First-principles data

As measured, ZrO2 (baddeleyite, P21/c) has a density of 5.826 g/cm³. As measured, ZrO2 (monoclinic, P21/c) has a smallest direct gap of 5.3 eV (electron energy loss spectroscopy). As measured, ZrO2 (phase not stated) has a band gap of 5.8 eV (indirect). r2SCANh predicts that anatase-type ZrO₂ in I4₁/amd, #141 has a calculated smallest direct gap of 5.60 eV, a calculated band-gap energy (incl. SOC) of 5.38 eV, a density ρ of 4.78 g/cc and a formation energy with respect to competing phases of 48 meV/atom.